Calculated properties

With MS2, we obtain for HgMgS₂ (space group P4̄m2, #115) a cell volume per atom of 24.3 Å³/atom.

With PET-OMAD-S (machine-learned potential), we obtain for B1 BaO a polycrystalline shear modulus in the Voigt-Reuss-Hill approximation of 38.11 GPa, a VRH Young's modulus of 97.32 GPa, a c11 of 132.6 GPa, a c12 of 42.67 GPa, a c44 of 34.13 GPa and a ν (Hill average) of 0.277. When it is measured, the shear modulus is 36 GPa (cubic, single crystal, 298 K, Hill average from single-crystal moduli), the C11 is 126.1 GPa (experimental value quoted from Madelung's handbook), the C12 is 48.1 GPa (single crystal, 293 K, ultrasonic), the C44 is 35.5 GPa (single crystal, 293 K, ultrasonic) and the Poisson's ratio is 0.297 (rock salt, 298 K, adiabatic, Hill average of single-crystal constants, ultrasonic pulse).